DFT results

Calculations on ordered In0.5Ga0.5P in P3m1 (+2.4% biaxial strain in the (0001) plane) with GGA-PBEsol yield a calculated E_gap of 0.4 eV. As measured, unstrained In0.5Ga0.5P (alloy, F-43m) has a band gap of 1.9 eV (298 K, direct, random alloy (disordered Ga/In)).
Calculations on Ta4WCN4 in P3m1 with HSE06 yield a calculated E_gap of 0.0 eV.
Calculations on TlPbI3 (thallium lead iodide) in Pm-3m with GW (G0W0 from PBE) yield a calculated E_gap of 2.1 eV. Experiment gives TlPbI3 (Cmcm) a band gap of 2.3 eV (indirect).
Calculations on CaMg2Bi2 in P-3m1 with HSE03 yield a calculated E_gap of 1.0 eV.
With GGA-PBEsol, we obtain for TaNb5N6 in Cm (-1.5% biaxial strain in the (001) plane) a calculated E_gap of 0.0 eV.
Calculations on orthorhombic barium chloride in Pnma with HSE06@PBE yield a calculated E_gap of 6.4 eV.
With rSCAN, we obtain for ordered Hf0.5Zr0.25Ti0.25O2 in Pmm2 a calculated E_gap of 2.6 eV.
Calculations on Li4Sr in P6_3/mmc with GGA-PBEsol yield a calculated E_gap of 0.0 eV.
Calculations on beta-lithium aluminum hydride (+1% uniaxial strain along [001]) with HSE06@PBE yield a calculated E_gap of 4.9 eV.
With HSE06@PBE, we obtain for ZrSnSi2O8 in Immm (-4.5% biaxial strain in the (001) plane, other dimensions held) a calculated E_gap of 5.5 eV.
Calculations on Sc2In3AlN6 in Pm (-2% uniaxial strain along [100]) with HSE06 yield a calculated E_gap of 2.9 eV.
Calculations on ordered In0.25Al0.75N in P3m1 (at 6 GPa) with GW (G0W0 from PBE) yield a calculated E_gap of 2.7 eV.
Calculations on Ba2ZrSnO6 in P4/mmm (+2.4% biaxial strain in the (110) plane) with GGA-PBEsol yield a calculated E_gap of 3.0 eV. In experiments on unstrained BaZr0.5Sn0.5O3 (alloy, Pm-3m), the band gap is 4.2 eV (UV-vis diffuse reflectance at room temperature).
Calculations on Mo2RhPt in Pmm2 (+0.8% biaxial strain in the (100) plane) with r²SCAN yield a calculated E_gap of 0.0 eV.
With LDA, we obtain for wurtzite aluminum nitride (+0.75% biaxial strain in the (0001) plane) a calculated E_gap of 4.1 eV. When unstrained AlN (wurtzite, P63mc) is measured, the band gap is 5.9 eV (300 K).
Calculations on Ti4S2Se3Te3 in P3m1 (on the lattice of Mo4S2Se3Te3) with HSE06 yield a calculated E_gap of 0.0 eV.
With r2SCANh, we obtain for zincochromite (zinc chromite) (+2.4% biaxial strain in the (001) plane) (remark: not the ground state) a calculated E_gap of 3.6 eV.
With PBEsol+U, we obtain for HfSn3O8 in P2/m (on the lattice of HfTi3O8) a calculated E_gap of 2.7 eV.
With GGA-PBEsol, we obtain for HfVNiSi2 in I-4m2 (on the lattice of HfTiNiSi2) a calculated E_gap of 0.0 eV.
With r²SCAN, we obtain for LaMn2Si2 in I4/mmm (+3% biaxial strain in the (001) plane) a calculated E_gap of 0.0 eV.
Calculations on Pb2ScNbO6 (lead scandium niobate) in P4/mmm with BLYP yield a calculated E_gap of 1.6 eV. When Pb2ScNbO6 (alloy, Pm-3m) is measured, the band gap is 3.2 eV (optical absorption edge).
With PW91, we obtain for Y2SnTiO6 in R32 a calculated E_gap of 0.9 eV.
With LDA, we obtain for NaNbN2 in R-3m a calculated E_gap of 1.0 eV.
With PBEsol+D3(BJ), we obtain for ZnSiS3 in Cc (+1.5% uniaxial strain along [001]) a calculated E_gap of 2.4 eV.
Calculations on BaSr2Ge3O9 in P4/mmm (+4.5% biaxial strain in the (110) plane, other dimensions held) with r2SCAN+D3(BJ) yield a calculated E_gap of 0.0 eV.
Calculations on ordered PbS0.25Se0.75 in I4/mmm (+2.25% uniaxial strain along [001]) with RPBE yield a calculated E_gap of 0.2 eV.
Calculations on gamma-nickel orthosilicate (+1.2% biaxial strain in the (111) plane) with AM05 yield a calculated E_gap of 0.4 eV.
With HSE06@PBE, we obtain for Ba3HfZr2O9 in Cmmm (+3% biaxial strain in the (001) plane) a calculated E_gap of 4.9 eV.
With PBE0@PBE, we obtain for ordered W0.75Mo0.25Se2 in Pmm2 (-1.5% biaxial strain in the (010) plane) a calculated E_gap of 2.1 eV.
Calculations on ordered LiTa0.5Nb0.5O3 in R-3 with r²SCAN yield a calculated E_gap of 3.3 eV.
With GGA-PBEsol, we obtain for NbV2C2Sn in Imm2 (at 3 GPa) a calculated E_gap of 0.0 eV.
With GGA-PBEsol, we obtain for Ca2Y2CBi2 in P-6m2 a calculated E_gap of 0.0 eV.